According to r²SCAN+U, BaMnO₂ in No. 33 has a formation enthalpy of -2.4 eV per atom.
According to DFT-HSE06, NaBaBiF₆ in No. 143 has a formation enthalpy of -3.1 eV per atom.
At the r²SCAN+rVV10 level, PaF₅ in No. 85 shows a formation enthalpy of -4.0 eV per atom.
According to DFT-r2SCAN, Sc₆Co₂In in No. 71 has a formation enthalpy of -0.3 eV per atom.
At the r²SCAN+U level, GaMoF₄ in No. 109 shows a formation enthalpy of -2.3 eV per atom.
According to DFT-r2SCAN, YCoGa₅ in No. 123 has a formation enthalpy of -0.4 eV per atom.
According to DFT-r2SCAN, W₂BeB₂ in No. 127 has a formation enthalpy of -0.3 eV per atom.
According to DFT-HSE06, CsY(SO₄)₂ in No. 147 has a formation enthalpy of -2.2 eV per atom.
According to DFT-r2SCAN, AgC4N3 in R-3c has a formation enthalpy of 0.5 eV per atom.
At the r²SCAN+U level, MnTaO₃F in No. 31 shows a formation enthalpy of -3.0 eV per atom.
At the DFT-PBE level, Li₂TiO₃ in No. 36 shows a formation enthalpy of -2.6 eV per atom. Experimentally, Li2TiO3 (C2/c) has a formation enthalpy of -1670 kJ/mol, or -2.884 eV/atom (298 K, Kubaschewski's thermochemical tables).
According to DFT-r2SCAN, NaPt₆Zn₄In in No. 65 has a formation enthalpy of -0.5 eV per atom.
According to DFT-PBE, Na2CrCl4 in P21/c has a formation enthalpy of -1.5 eV per atom.
At the r²SCAN+rVV10 level, Cs3Ni2I7 in Cm shows a formation enthalpy of -1.0 eV per atom.
According to DFT-r2SCAN, CrB-type HfNi has a formation enthalpy of -0.5 eV per atom. Experimentally, HfNi (Cmcm) has a formation enthalpy of -96.7 kJ/mol, or -0.501 eV per atom (by direct synthesis calorimetry).
According to r²SCAN+rVV10, Cs₂Ag₂F₉ in No. 12 has a formation enthalpy of -1.8 eV per atom.